Formula, Space group, experiment, Theory, Volume [Å³ per atom]
triclinic AlGa2As2Sb, "P1, #1", -, PET-OMat-S+D3(BJ) (machine-learned potential), 25
LiPd2Cu, Fm-3m, -, PET-MAD-S 1.6 (machine-learned potential), 13
thiospinel CuRh2S4, -, volume = 16.76 Å³/atom (diffraction), PBE, 17
defect chalcopyrite CdAl2Te4, "I-4, #82", -, PBE, 34
orthorhombic La2Ni2Ga3Al, "Cmmm, #65", -, MACE-MPA-0 (machine-learned potential), 20
monoclinic In2GaSb3, "Pm, #6", -, PBEsol, 33
monoclinic ThTe2I2, "C2/m, #12", volume = 39.44 Å³/atom (diffraction), PET-OMat-S+D3(BJ) (machine-learned potential), 38
monoclinic CoP2, "P21/c, #14", -, PBE, 13